{"formula": "ordered WSe1.25Te0.75", "sg": "#8", "case": "biaxial ε∥ = +1.6%, (100) plane", "xc": "PBE+D3(BJ)", "remark": "doubtful", "conduction-band effective mass [m_e]": 0.50}
{"formula": "HfSiO4", "sg": "I41/amd", "observed": "HfSiO4 (amorphous): band gap 6.0 eV", "xc": "GGA-PBE", "calculated energy gap [eV]": 5.24}
{"formula": "Al1 Co2 Cu1 O4", "sg": "#12", "case": "biaxial ε∥ = -0.75%, (001) plane", "xc": "GGA-PBEsol", "V/N [Å³ per atom]": 9.8}
{"formula": "ordered PbCd1.5Zn0.5Se3", "sg": "#123", "xc": "r2SCAN meta-GGA", "V/N [Å³ per atom]": 24.6}
{"formula": "chalcopyrite AgInS2", "sg": "I-42d", "case": "-1% biaxial strain in the (110) plane", "xc": "r2SCAN+rVV10", "direction-averaged hole mass mh (harmonic mean) [m_e]": 0.346}
{"formula": "Co1 Fe2 Mn1", "sg": "#65", "case": "(100) plane strained biaxially by +4.5%, remaining dimensions unchanged", "xc": "MEAM (force field)", "ΔE vs. the undeformed cell [meV/atom]": 49.55, "average in-plane stress (σxx + σyy)/2 (tensile > 0) [GPa]": 13.48}
{"formula": "SnZn2SeTe2", "sg": "P3m1", "xc": "DFT-LDA", "electronic density of states near the Fermi level (within about 0.2 eV) [states/eV per atom]": 0.165}
{"formula": "Al2 Co2 Ti1", "sg": "#139", "case": "biaxial ε∥ = -1%, (001) plane", "xc": "GGA-PBE", "length of lattice vector a [angstrom]": 2.762, "lattice parameter c [angstrom]": 17.48, "crystallographic density Dx [g/cc]": 5.470, "average distance from each atom to its closest neighbor [angstrom]": 2.525, "minimum distance from Co to its nearest neighbors [angstrom]": 2.424, "maximum first-shell Co–neighbour separation r_max [angstrom]": 3.006}
{"formula": "Cd1 Mn4 O8 V1", "sg": "#5", "xc": "r2SCAN meta-GGA", "maximum local spin moment [Bohr magnetons]": 4.530}
{"formula": "WMoO6", "sg": "P4/n", "xc": "SevenNet-l3i5 (machine-learned potential)", "minimum optical phonon frequency ω_min at the Γ point (imaginary modes negative) [cm⁻¹]": -86.89}
{"formula": "Zn3SbAs", "sg": "Cmme", "case": "at 1.5 GPa", "xc": "PET-MAD-S 1.6 (machine-learned potential)", "V/N [Å³ per atom]": 21.6}
{"formula": "ordered In0.2Ga0.8Sb", "sg": "#119", "xc": "r2SCAN meta-GGA", "calculated energy gap [eV]": 0.20}
{"formula": "ordered AlP0.5As0.5", "sg": "#160", "case": "pressurized to 1.5 GPa", "xc": "revPBE+D3(BJ)", "calculated energy gap [eV]": 1.37}
{"formula": "BaFCl", "sg": "P4/nmm", "case": "on the lattice of PbFCl", "xc": "DFT-LDA", "conduction-band effective mass [m_e]": 0.46}
{"formula": "ferroelectric NaNO2", "observed": "optical gap 3.14 eV (293.15 K, optical absorption edge)", "xc": "WC", "calculated energy gap [eV]": 2.36}
{"formula": "Hf1 N2 W1", "sg": "#187", "case": "[1-100] axis strained uniaxially by -3%", "xc": "PET-OMat-S (machine-learned potential)", "V/N [Å³ per atom]": 11.0}
{"formula": "MgZnO2", "sg": "P3m1", "case": "-1.5% biaxial strain in the (0001) plane", "observed": "MgZnO2 (alloy, P63mc): band gap 4.5 eV (film)", "xc": "GGA-PBE", "calculated energy gap [eV]": 1.73}
{"formula": "Cu2 O1", "sg": "#224", "observed": "bulk modulus 110 GPa (cuprite, low-temperature limit)", "xc": "GGA-PBEsol", "compression modulus [GPa]": 136}
{"formula": "ordered Cd0.5Zn0.5Te", "sg": "#160", "xc": "GGA-PBE", "minimum optical phonon frequency ω_min at the Γ point (imaginary modes negative) [cm⁻¹]": 32.83}
{"formula": "ordered In0.5Ga0.5Se0.5Te0.5", "sg": "#160", "case": "(0001) plane strained biaxially by +3%, remaining dimensions unchanged", "xc": "r2SCAN meta-GGA", "calculated min. direct gap [eV]": 0.340}
{"formula": "Ge5 Sn1", "sg": "#4", "xc": "GGA-PBEsol", "heat of formation [eV/atom]": 0.11}
{"formula": "ordered Si0.625Ge0.375", "sg": "#215", "case": "pressurized to 0.5 GPa", "xc": "GFN1-xTB (tight binding)", "V/N [Å³ per atom]": 22.7}
{"formula": "Cd5S2SeTe2", "sg": "R3m", "case": "+1% biaxial strain in the (0001) plane", "xc": "Stillinger-Weber (force field)", "V/N [Å³ per atom]": 29.2}
{"formula": "rock-salt SnTe", "sg": "Fm-3m", "observed": "volume 31.55 Å³/atom (diffraction)", "xc": "DFT-LDA", "V/N [Å³ per atom]": 30.1}
{"formula": "O1 S1 Sn1", "sg": "#198", "case": "+3% strain along the [110] axis, no transverse cell relaxation", "xc": "GGA-PBE", "average distance from each atom to its closest neighbor [angstrom]": 2.309, "minimum distance from S to its nearest neighbors [angstrom]": 2.612, "maximum first-shell S–neighbour separation r_max [angstrom]": 3.402}
{"formula": "O6 Pb2 Sn1 Ti1", "sg": "#25", "case": "biaxial ε∥ = -1.2%, (001) plane", "xc": "GGA-PBEsol", "length of lattice vector a [angstrom]": 3.950, "lattice parameter b [angstrom]": 7.833, "lattice parameter c [angstrom]": 4.234, "crystallographic density Dx [g/cc]": 8.582, "average distance from each atom to its closest neighbor [angstrom]": 2.040, "minimum distance from O to its nearest neighbors [angstrom]": 1.763}
{"formula": "Cu1 In1 O3", "sg": "#160", "case": "[0001] axis strained uniaxially by -2.4%", "xc": "GGA-PBE", "electronic density of states near the Fermi level (within about 0.2 eV) [states/eV per atom]": 0.333}
{"formula": "W3Se5S", "case": "sheet", "xc": "GFN1-xTB (tight binding)", "calculated energy gap [eV]": 2.07}
{"formula": "Al1 Ca2 O6 Ta1", "sg": "#123", "xc": "GGA-PBE", "V/N [Å³ per atom]": 11.8}
{"formula": "ordered Zr0.5Hf0.5GeSi", "sg": "#5", "case": "[001] axis strained uniaxially by -0.75%", "xc": "WC", "electronic density of states near the Fermi level (within about 0.2 eV) [states/eV per atom]": 0.310}
{"formula": "As1 Bi4 I1 O4", "sg": "#12", "xc": "r2SCANh", "calculated min. direct gap [eV]": 1.077}
{"formula": "FePtPd2Ni4", "sg": "P4mm", "xc": "r2SCAN meta-GGA", "V/N [Å³ per atom]": 12.5}